{"compound": "WMo4Ge3", "space_group": "I4/mcm", "method": "GGA-PBEsol", "formation energy [eV/atom]": -0.12}
{"compound": "beta-InSe", "space_group": "P63/mmc", "system": "+2% biaxial strain in the (0001) plane", "method": "rev-vdW-DF2", "remark": "without LO-TO splitting", "highest zone-center phonon frequency [cm-1]": 210, "measured": "unstrained InSe (P63/mmc): highest zone-centre phonon 227 cm⁻¹ (micro-Raman at room temperature)"}
{"compound": "C6Cl2N2S4", "space_group": "P21/c", "system": "at 6 GPa", "method": "r2SCAN+D3(BJ)", "lattice constant a [Å]": 3.431, "lattice constant b [Å]": 7.419, "lattice constant c [Å]": 15.11, "density [g/cm³]": 2.619, "mean distance to the nearest neighbour [Å]": 1.484, "shortest distance from Cl to its first shell of neighbours [Å]": 1.697, "measured": "C6Cl2N2S4 (P21/c): a = 3.85, b = 7.958, c = 15.528 Å (293 K, X-ray diffraction, on the paper's own axes)"}
{"compound": "Y3Pd4As4", "space_group": "Immm", "method": "HSE06", "formation energy [eV/atom]": -1.21}
{"compound": "FePdS2", "space_group": "P-6m2", "method": "GGA-PBEsol", "orbital moment of the most magnetic element [μB]": 0.054}
{"compound": "Hf5MoRu4", "space_group": "P4/mmm", "method": "GGA-PBEsol", "elastic constant C33 [GPa]": 362.3, "elastic constant C44 [GPa]": 82.60, "Poisson's ratio (Hill average)": 0.298, "longitudinal speed of sound in a polycrystal [km/s]": 4.895, "transverse speed of sound in a polycrystal [km/s]": 2.624, "elastic Debye temperature [K]": 341.0}
{"compound": "Sc3Zr3MnSb2", "space_group": "P-62m", "system": "at p = 3 GPa", "method": "PBEsol+DMFT", "largest lasting moment of a d shell in the paramagnet [μB]": 0.541, "largest instantaneous moment of a d shell [μB]": 2.032, "mass enhancement of the quasiparticles": 1.108}
{"compound": "IrSb", "space_group": "F-43m", "method": "GGA-PBEsol", "remark": "without LO-TO splitting", "highest zone-center phonon frequency [cm-1]": 220}
{"compound": "Ag", "space_group": "R-3m", "method": "r²SCAN", "density [g/cm³]": 10.36, "mean distance to the nearest neighbour [Å]": 2.884, "lattice constant a [Å]": 2.884, "lattice constant c [Å]": 21.60, "mean distance from the Ag site to its 12 nearest neighbours [Å]": 2.902, "measured": "Ag (Fm-3m): density 10490 kg/m³ (>99% pure)"}
{"compound": "ReFeGe", "space_group": "P63/mmc", "method": "MACE-MPA-0 (machine-learned potential)", "elastic constant C44 [GPa]": 19.96, "Poisson's ratio (Hill average)": 0.420, "longitudinal speed of sound in a polycrystal [km/s]": 4.879, "transverse speed of sound in a polycrystal [km/s]": 1.808, "elastic Debye temperature [K]": 257.5}
{"compound": "C2H8ClNOGe", "space_group": "P-1", "system": "at 1.5 GPa", "method": "rev-vdW-DF2", "hole mass (harmonic mean over directions) [m_e]": 3.118}
{"compound": "Co2Ag2Cu", "space_group": "I4mm", "method": "EAM (force field)", "shear modulus (Hill average) [GPa]": 39.31, "Young's modulus (Hill average) [GPa]": 106.9, "elastic constant C11 [GPa]": 186.6, "elastic constant C12 [GPa]": 78.70, "elastic constant C13 [GPa]": 118.5, "elastic constant C33 [GPa]": 139.2}
{"compound": "BaCo2F6", "space_group": "P-31m", "method": "WC", "largest spin moment on one atom [μB]": 2.548}
{"compound": "hexagonal GST-147", "space_group": "P-3m1", "system": "shear strain of +1.5% between the [0001] and [1-100] directions", "method": "SCAN+rVV10", "energy relative to the unstrained cell [meV/atom]": 0.680, "shear stress [GPa]": 0.478}
{"compound": "CH4N2O", "space_group": "P21212", "system": "at p = 2 GPa", "method": "HSE06+D3(BJ)", "mean electron effective mass [m_e]": 1.83}
{"compound": "HfZr2S5Te", "space_group": "P1", "system": "-2% biaxial strain in the (001) plane", "method": "r2SCAN+D3(BJ)", "calculated smallest direct gap [eV]": 1.239}
{"compound": "Cd3PrBi2", "space_group": "P-3m1", "method": "MACE-MPA-0 (machine-learned potential)", "remark": "without LO-TO splitting", "highest zone-center phonon frequency [cm-1]": 103}
{"compound": "FeZn6Ga6", "space_group": "C2/m", "method": "GGA-PBEsol", "net magnetic moment [μB/atom]": 0.05}
{"compound": "SrH2F4", "space_group": "Fddd", "system": "at the lattice parameters of CaH2F4", "method": "EV93", "mean electron effective mass [m_e]": 0.58}
{"compound": "lanthanum zirconate pyrochlore", "system": "(111)-plane biaxial strain: +2.4%, cell clamped out of plane", "method": "RS-DDH", "calculated smallest direct gap [eV]": 6.169}
{"compound": "Al4N3Sb", "space_group": "P-4m2", "method": "rSCAN", "density of states within about 0.2 eV of the Fermi level [states/eV per atom]": 0.296}
{"compound": "Ge3Pb3C4", "space_group": "R3m", "method": "MS-PBEl", "remark": "doubtful: it includes the strain energy of another functional's geometry", "formation energy [eV/atom]": 1.14}
{"compound": "V9Nb4", "space_group": "R-3m", "method": "PET-OMat-S (machine-learned potential)", "formation energy [eV/atom]": 0.00}
{"compound": "InAuAs2", "space_group": "C2/m", "system": "+0.8% biaxial strain parallel to (001)", "method": "PET-OMat-S (machine-learned potential)", "volume [Å³/atom]": 23.4}
{"compound": "Ga4As3N", "space_group": "Pm-3m", "method": "RPA@r2SCAN", "formation energy [eV/atom]": 0.30}
{"compound": "C6H4BBrO2", "space_group": "C2/c", "system": "-2.25% biaxial strain parallel to (001)", "method": "r2SCAN+D3(BJ)", "remark": "doubtful", "hole mass (harmonic mean over directions) [m_e]": 2.914}
{"compound": "L11 PtCu", "system": "+0.8% biaxial strain parallel to (10-10)", "method": "OFR2", "volume [Å³/atom]": 13.6}
{"compound": "rock-salt TlCl", "space_group": "Fm-3m", "system": "+2% biaxial strain in the (110) plane", "method": "AM05", "volume [Å³/atom]": 34.0, "measured": "unstrained TlCl (Pm-3m): volume 29.68 Å³/atom (diffraction)"}
{"compound": "K2NaYCl6", "space_group": "R-3", "system": "+3% biaxial strain parallel to (0001)", "method": "r²SCAN", "volume [Å³/atom]": 29.7}
{"compound": "montroydite (mercury(II) oxide)", "space_group": "Pnma", "system": "under uniaxial strain of +1.5% in the [100] direction, other dimensions fixed", "method": "r2SCAN+D3(BJ)", "lowest optical phonon at the zone centre (negative if imaginary) [cm⁻¹]": 38.19}
{"compound": "NbAgCu4", "space_group": "F-43m", "method": "HISS", "bulk modulus [GPa]": 153}
{"compound": "Ta2Ni5Pd5", "space_group": "Pmmm", "system": "-1% axial strain in the [010] direction", "method": "optB88-vdW", "density of states within about 0.4 eV of the Fermi level [states/eV per atom]": 0.765}